First-principles data

* WAs in I4_1md: PET-MAD-S 1.6 (machine-learned potential) cell volume per atom 16.2 Å^3/atom
* CsLuScCAs in P4mm: PET-OMat-S (machine-learned potential) cell volume per atom 31.3 Å^3/atom
* In5PAs2Sb2 in Imm2, +1.5% biaxial strain in the (001) plane: DFT (PBE) cell volume per atom 32.0 Å^3/atom
* Al2SeS in R3m, at 6 GPa: optB88-vdW cell volume per atom 21.4 Å^3/atom
* Ag2CuIn in P3m1, at 4 GPa: DFT (PBEsol) cell volume per atom 16.5 Å^3/atom
* Y3GaN4 in R-3m: DFT-LDA cell volume per atom 12.8 Å^3/atom
* GeSnN2 in R-3m: MACE-MPA-0 (machine-learned potential) cell volume per atom 13.5 Å^3/atom
* Ge11Si in Cm: DFT (PBEsol) cell volume per atom 22.7 Å^3/atom
* Ti2HfCN2 in I4/mmm: DFT (PBE) cell volume per atom 10.7 Å^3/atom
* LaAgV2O6 in P4/mmm, at 2 GPa: PET-OMat-S (machine-learned potential) cell volume per atom 11.6 Å^3/atom
* B2 nickel monoaluminide: EAM (force field) cell volume per atom 11.4 Å^3/atom; vs experiment: volume 11.96 Å³/atom (diffraction)
* YHF2 in P4/mmm: DFT (PBEsol) cell volume per atom 19.8 Å^3/atom